Computed values

HfZrNbN₃ (space group P3m1) by GGA-PBEsol -> density of states within about 0.2 eV of the Fermi energy 0.359 states/eV per atom
KBr (space group Fm-3m), on the lattice of KCl by WC -> CBM effective mass 0.35 m₀; vs experimental value: unstrained KBr (Fm-3m): electron mass 0.7 m_e (polaron, cyclotron resonance)
NaHTeO₄ (space group P2₁/c) by r²SCAN -> E_form -1.22 eV per atom
cubic Laves phase ZrZn₂ by DFT-LDA -> average volume per atom 15.5 Å³/atom; vs experimental value: volume 16.86 Å³/atom (diffraction)